| compound | symmetry | functional | average volume per atom [A^3/atom] | experiment |
|---|---|---|---|---|
| Bi2Ga4O9 | Pbam | DFT (r2SCAN) | 13.1 | volume 11.52 Å³/atom (293 K, diffraction) |